Simulation summary

1. AlGa₂InSe₄ [P3m1]: PBE+D3(BJ) volume 25.7 Å3/atom
2. MgCd₅S₆ [Cm]: GGA-PBE volume 25.6 Å3/atom
3. Sn₈AuSb [C222], +4.5% biaxial strain in the (100) plane: GGA-PBE volume 29.5 Å3/atom
4. TiGeC2 [P63mc]: GGA-PBEsol volume 12.5 Å3/atom
5. SnC [R3m]: GGA-PBEsol volume 15.9 Å3/atom
6. Ge₄Si₃C [Cm], -1.2% biaxial strain in the (001) plane: r²SCAN volume 18.4 Å3/atom
7. Ge₃N₄ [P31c]: MACE-MPA-0 (machine-learned potential) volume 12.8 Å3/atom
8. M-type TaYO₄: MACE-MPA-0 (machine-learned potential) volume 12.7 Å3/atom [measured: TaYO4 (P2/c): volume 12.25 Å³/atom (diffraction)]
9. Ta₂C [Fd3̄m]: PET-OMAD-S (machine-learned potential) volume 13.8 Å3/atom [measured: Ta2C (P-3m1): volume 13.77 Å³/atom (293 K, diffraction)]
10. ZnPtIn [Imma], +2.4% uniaxial strain along [001]: GGA-PBEsol volume 16.9 Å3/atom
11. B₂Al₂N₃P [Pmm2]: DFT-LDA volume 9.3 Å3/atom
12. L10 AuAg, +1% uniaxial strain along [100]: GGA-PBEsol volume 16.9 Å3/atom
13. MnAu₄O₄ [I4̄2m], -1.5% uniaxial strain along [001]: MACE-MPA-0 (machine-learned potential) volume 15.5 Å3/atom
14. LiSbS₂ [C2/c], -0.8% uniaxial strain along [010]: GGA-PBEsol volume 19.6 Å3/atom
15. Cu₅Ni₄Co [P6̄m2], at 5 GPa: EAM (force field) volume 11.1 Å3/atom
16. CdZnO₂ [P4/mmm], +3.6% biaxial strain in the (100) plane: GGA-PBEsol volume 11.9 Å3/atom
17. Pd₂Si [P6₃/mmc], at 6 GPa: MACE-MPA-0 (machine-learned potential) volume 14.0 Å3/atom [measured: Pd2Si (P-62m) at ambient pressure: volume 13.94 Å³/atom (diffraction)]
18. Zn₅HgSe₆ [Pm], +2% biaxial strain in the (001) plane: Stillinger-Weber (force field) volume 24.1 Å3/atom
19. Li₂Na₃F₅ [R3̄m], +3% uniaxial strain along [0001]: PET-MAD-S 1.6 (machine-learned potential) volume 10.7 Å3/atom
20. GaAlP₂ [P4̄m2]: PET-OMat-S (machine-learned potential) volume 20.9 Å3/atom
21. h-Al₂Ti: EAM (force field) volume 16.6 Å3/atom [measured: volume 16.09 Å³/atom (diffraction)]
22. θ-TaN [P-6m2]: LAK volume 11.1 Å3/atom [measured: volume 10.78 Å³/atom (diffraction)]
23. CsCl-type SiRu [Pm-3m]: GGA-PBEsol volume 12.3 Å3/atom
24. full-Heusler SnMnNi₂: GGA-PBEsol volume 13.2 Å3/atom [measured: volume 13.85 Å³/atom (diffraction)]